Calculated properties

Within HSE06, Hf2PdAu [Fm-3m] is found to have a density of states within about 0.2 eV of the Fermi level of 0.841 states/eV per atom, a mean Fermi velocity of 5.090 10⁵ m/s, a shear modulus (Hill average) of 22.71 GPa, a Young's modulus (Hill average) of 64.96 GPa, an elastic constant C11 of 167.2 GPa and an elastic constant C12 of 148.7 GPa. 3R-CuInO2 (under +2.4% shear between [11-20] and [1-100]) was studied in r²SCAN (remark: without LO-TO splitting), where its top optical phonon equals 672 cm⁻¹. Experiment gives unstrained CuInO2 (3-layer polytype, R-3m) a highest zone-centre phonon of 678 cm⁻¹ (powder, Raman). Within r²SCAN, YAgAs [P63/mmc] is found to have a lowest optical phonon at the zone centre (negative if imaginary) of 58.19 cm⁻¹. As1 Cd1 Sb1 Sn1 [#8] was studied in HSE06, where its density of states within about 0.4 eV of the Fermi level equals 0.047 states/eV per atom. Within SevenNet-l3i5 (machine-learned potential), Cu1 Mg4 Rh1 [#123] (remark: without LO-TO splitting) is found to have a top optical phonon of 317 cm⁻¹. Within MGGAC, Ag2SiS3 [Imm2] is found to have a calculated band gap of 1.42 eV. Within optPBE-vdW, Ba1 Fe2 P4 Rh2 Sr1 [#21] is found to have a volume of 18.6 Å³ per atom. Within PBEsol, B1 C1 Rh1 Y1 [#129] is found to have a density of states within about 0.2 eV of the Fermi level of 0.404 states/eV per atom, a shear modulus (Hill average) of 77.37 GPa, a Young's modulus (Hill average) of 203.4 GPa, an elastic constant C11 of 269.8 GPa, an elastic constant C12 of 146.6 GPa and an elastic constant C13 of 119.7 GPa. Cd1 O1 Rb2 Se2 Zn1 [#8] was studied in DD-RSH-CAM, where its calculated band gap equals 3.58 eV. Within PBEsol+D3, SrBa3S4 [Cmmm] is found to have a calculated band gap of 2.12 eV. Within LDA, Se5 Sn1 Sr4 [#166] is found to have a lowest optical phonon at the zone centre (negative if imaginary) of 46.38 cm⁻¹. Au2 Pd1 Zn2 [#166] (under 3 GPa) was studied in HSE06 (remark: without LO-TO splitting), where its top optical phonon equals 183 cm⁻¹. Within PBEsol, CsLuO2 [R-3m] is found to have an energy of formation of -2.71 eV per atom. Within r²SCAN, Mg2CdZnS4 [P-42m] is found to have a mean electron mass of 0.23 electron masses. Within revTPSS, D019 YMg3 is found to have a volume of 24.7 Å³ per atom. Within r²SCAN, Cu1 In1 O6 Sn2 [#146] is found to have an energy of formation of -1.54 eV per atom. Within vdW-DF, Ba2GeO4 [I4/mmm] (on the lattice of Ba2SnO4) is found to have a calculated smallest direct gap of 2.490 eV. Within r²SCAN, Al3 Ru4 W1 [#123] is found to have a volume of 13.7 Å³ per atom. CO2 [P42/mnm] (at 6 GPa) was studied in TPSSh (remark: doubtful: the step to a band edge, which was taken from another method's bands, may not hold here), where its calculated band gap equals 7.94 eV. Within PBEsol, Se1 Sn3 Te3 Zn1 [#38] is found to have a bulk modulus of 35 GPa. Within LDA, Hg1 S4 Sn3 [#65] is found to have a density of states within about 0.2 eV of the Fermi level of 0.213 states/eV per atom. Within SG4, Ag2 Ba1 In2 Mg1 [#164] is found to have a volume of 25.7 Å³ per atom. Sc6Al2CN [Fm-3m] (-2.4% uniaxial strain along [111]) was studied in PBEsol, where its volume equals 17.0 Å³ per atom. ordered Cd0.25Zn0.75O [#160] ((11-20)-plane biaxial strain: -2.4%, cell clamped out of plane) was studied in r²SCAN, where its lowest optical phonon at the zone centre (negative if imaginary) equals 23.62 cm⁻¹. Li1 Mo1 Na1 Se4 [#82] was studied in PBEsol (remark: without LO-TO splitting), where its top optical phonon equals 349 cm⁻¹. Within r2SCAN+SOC, Ca1 Pt2 Zr2 [#139] is found to have a volume of 23.0 Å³ per atom. Within r²SCAN, Ba1 La1 O6 Ru1 Sr1 [#146] (remark: not the ground state) is found to have a net moment of 0.30 μB per atom. Within HSE03+SOC, Se3 Zr1 [#11] is found to have a calculated band gap of 0.80 eV. Measurements on Se3 Zr1 (P21/m) find an optical gap of 1.2 eV (Se3 Zr1 type, optical absorption). Within evGW0@r2SCAN, Cs1 Cu2 F3 [#71] is found to have a calculated band gap of 2.39 eV. B1 Ga4 Sb5 [#44] (keeping the Al4BSb5 lattice) was studied in HISS+SOC, where its calculated band gap equals 0.69 eV. Within rev-vdW-DF2, As2 Cr1 [#12] is found to have a volume of 15.6 Å³ per atom. VTi3Si2Ge2 [Pm] was studied in r2SCAN+D3(BJ), where its density of states within about 0.2 eV of the Fermi level equals 0.560 states/eV per atom.